Calculated properties

GGA-PBEsol gives SnGeN2 (#46) a volume per atom of 13.8 Å³/atom.
PET-MAD-S 1.6 (machine-learned potential) predicts that SrHfMoO6 (#216) has a min. optical phonon freq. at Γ (imag. as negative) of -81.46 cm-1.
vdW-DF-cx gives a 2D form of VMoSe4 an electronic density of states near the Fermi level (within about 0.2 eV) of 0.549 states/eV per atom, a spin polarization around the Fermi energy of -14.97 % and a highest spin magnetic moment among all atomic sites of 0.637 μ_B.
r²SCAN predicts that Cu4InGe (#187) has an electronic density of states near the Fermi level (within about 0.2 eV) of 0.289 states/eV per atom.
vdW-DF2 predicts that double perovskite MgLa2TiO6 (under an applied pressure of 9 GPa) has a CBM effective mass of 2.12 mₑ.
DFT-LDA predicts that Na2IrO3 (C2/m) has a net magnetization of 0.13 μB/atom.
GGA-PBEsol predicts that a sheet of Sn2Ge2P2IBr (-1.5% biaxial strain in its plane) (remark: doubtful) has an IP of 5.08 eV.
SevenNet-0 (machine-learned potential) gives GeBiSbTe4 (#119) a volume per atom of 33.4 Å³/atom.
r²SCAN predicts that NaTi2CAs (P4mm) (remark: doubtful) has an electronic density of states near the Fermi level (within about 0.2 eV) of 0.280 states/eV per atom.
MACE-MPA-0 (machine-learned potential) predicts that RuRhAl2 (P4/mmm) has an E_form of -0.93 eV atom⁻¹.
r2SCAN+D3(BJ) gives MoReS2Se2 (#187) (under biaxial strain of -1% in the (0001) plane) an electronic density of states near the Fermi level (within about 0.2 eV) of 0.411 states/eV per atom, a strain energy per atom of 2.002 meV/atom and a mean in-plane stress (negative in compression) of -1.750 GPa.
DFT-LDA predicts that α-cristobalite GeO2 (P41212) has a total-energy difference E − E_I-4m2 of -19.23 meV/atom.
LAK gives enargite-type Cu3PS4 (remark: doubtful: it includes the strain energy of another functional's geometry) an E_form of -0.43 eV atom⁻¹.
SevenNet-0 (machine-learned potential) predicts that C14 ZrOs2 (under an applied pressure of 3 GPa) has a volume per atom of 16.9 Å³/atom. Experiment gives ZrOs2 (P63/mmc) at ambient pressure a volume of 16.57 Å³/atom (diffraction).
GGA-PBE predicts that PtAu4 (Immm) has a computed band gap of 0.00 eV.
revPBE gives Ta4C3Si (#194) an electronic density of states near the Fermi level (within about 0.4 eV) of 0.362 states/eV per atom.
AM05 gives InAl4N5 (#166) a volume per atom of 9.2 Å³/atom.
SevenNet-0 (machine-learned potential) predicts that RuCoAl2 (#225) has an E_form of -0.66 eV atom⁻¹.
DFT-LDA predicts that GaAlP2 (#8) has a volume per atom of 19.9 Å³/atom.
EAM (force field) gives B2 FeCo (remark: without LO-TO splitting) a highest optical phonon frequency at Γ of 289 cm-1.
r²SCAN predicts that GaAl4P5 (#44) (uniaxial [010] strain of -1%) (remark: doubtful) has a CBM effective mass of 0.33 mₑ.
r²SCAN gives InSc3O6 (Pm) (at 8 GPa) (remark: doubtful) a hole eff. mass (directional harmonic avg.) of 1.430 mₑ.
GGA-PBE predicts that W2MoO9 (#65) (under an applied pressure of 5 GPa) has an a of 7.385 Å, a unit-cell edge length b of 12.76 Å, a c-axis lattice parameter of 3.800 Å, a volumetric mass density of 5.636 g/cm^3, a mean distance to the closest neighbouring atom of 1.900 Å and a shortest W–X distance (X in the first shell) of 1.900 Å.
GGA-PBE gives WAl2NbCo8 (#156) (remark: doubtful: it includes the strain energy of another functional's geometry) an E_form of -0.15 eV atom⁻¹.